First-principles data

ordered Ge1.5Si1.5N4 (space group Pm) by r2SCAN -> theoretical density 4.332 g/cc, average distance from each atom to its closest neighbor 1.758 Å, a 7.816 Å, unit-cell edge length b 2.990 Å, c lattice constant 7.817 Å, cell angle beta (conventional cell) 119.6 deg
TiTaC2 (space group R-3m), (11-20) surface, 9.3 Å film by PBE -> work function φ 3.67 eV
Ca2SbBr (space group P-6m2), (11-20) surface, 5.3 Å film by PBEsol -> specific surface energy 0.31 J/m^2
Pb4C3Ge (space group P-4m2), neutral missing C atom (site 1 of 2), 32-atom supercell, elemental reference states by r2SCAN -> energy of formation -2.94 eV
ScNbGa2, film, in (110) orientation,, thickness ≈ 8 Å by r2SCAN -> work function φ 3.78 eV
PbSnSSe (11-20) (space group R3m), d_slab = 4.2 Å by PBEsol -> specific surface energy 0.23 J/m^2
AgCuIn4 (space group I422) by PBEsol -> average DOS within approximately ±0.2 eV of the Fermi level 0.383 states/eV per atom
LaOI (space group P4/nmm) by MACE-MPA-0+D3(BJ) (machine-learned potential) -> V/N 25.3 A^3/atom [lab value: volume = 26.12 Å³/atom (diffraction)]